{"formula": "RuWO₄", "sg": "P4̄2₁m", "xc": "DFT-PBEsol", "volume [Å³/atom]": 10.7}
{"formula": "ordered Ga₀.₇₅Al₀.₂₅N", "sg": "P3m1", "case": "+1% strain applied along the [0001] axis", "xc": "DFT-PBE", "volume [Å³/atom]": 11.6}
{"formula": "FeMo₆Se₈", "sg": "R3̄", "xc": "DFT-PBEsol", "volume [Å³/atom]": 19.0}
{"formula": "TiHfPb₂O₆", "sg": "P4mm", "xc": "MACE-MPA-0 (machine-learned potential)", "volume [Å³/atom]": 14.0}
{"formula": "BiAlSr₂O₆", "sg": "Fm3̄m", "xc": "PET-OMat-S (machine-learned potential)", "volume [Å³/atom]": 13.1}
{"formula": "NiAu", "sg": "C2/m", "case": "-1% biaxial strain in the (100) plane", "xc": "EAM (force field)", "volume [Å³/atom]": 13.9}
{"formula": "SnSi4C5", "sg": "P3m1", "case": "+3% uniaxial strain along [11-20]", "xc": "PBE+D3(BJ)", "volume [Å³/atom]": 11.6}
{"formula": "CdCuNiTi", "sg": "P4mm", "xc": "DFT-PBE", "volume [Å³/atom]": 15.1}
{"formula": "chalcopyrite cadmium germanium arsenide", "xc": "MS2", "volume [Å³/atom]": 25.0}
{"formula": "Ta2Mo2Ge3Si5", "sg": "Amm2", "xc": "AM05", "volume [Å³/atom]": 14.3}
{"formula": "ordered W₀.₅Mo₀.₅Al₅", "sg": "P312", "case": "+1.5% strain applied along the [11̄00] axis", "xc": "DFT (LDA)", "volume [Å³/atom]": 15.0}
{"formula": "sodium oxide", "sg": "Pn3̄m", "experiment": "Na2O (Fm-3m): volume 14.25 Å³/atom (diffraction)", "xc": "DFT-r2SCAN", "volume [Å³/atom]": 20.7}